Simulation summary

open-framework elemental silicon (Si24) / PBE0 / calculated largest spacing between adjacent energy levels near the Fermi level: 1.747 eV / calculated HOMO-LUMO gap: 1.747 eV [experiment: band gap = 1.29 eV (powder, optical absorption edge)]